Computed values

compound; symmetry; system; functional; result; expt.
CuBSSe; Cc; -; mBJ; electron effective mass 0.44 m_e; -
Hf3VRh4; I4/mmm; -; DFT (PBEsol); lowest optical phonon frequency at Γ (imaginary shown as negative) -63.65 cm⁻¹; -
ordered In₁.₅Al₁.₅NAs₂; P3m1; -; r2SCAN meta-GGA; density of states N(E) averaged over approximately EF ± 0.4 eV 0.078 states/eV per atom; -
Cu₅Ge; R32; +1.5% uniaxial strain along [11-20]; vdW-DF3-opt2; density of states N(E) averaged over approximately EF ± 0.2 eV 0.279 states/eV per atom; -
AgNi₃Al₄; P4̄m2; -; r2SCAN meta-GGA; volume per atom 13 Å^3/atom; -
C18H14O2S2; P-1; at 1 GPa; r2SCAN+D3(BJ); volume per atom 10 Å^3/atom; C18H14O2S2 (P-1) at ambient pressure: volume 10.94 Å³/atom (293 K, diffraction)
U3RuRh2Sn3; P-6; +0.5% biaxial strain in the (0001) plane; BEEF-vdW; computed band gap Eg 0.0 eV; -
SiO₂; Ama2; at 16 GPa; r2SCAN meta-GGA; volume per atom 11 Å^3/atom; SiO2 (P3121) at ambient pressure: volume 12.62 Å³/atom (diffraction)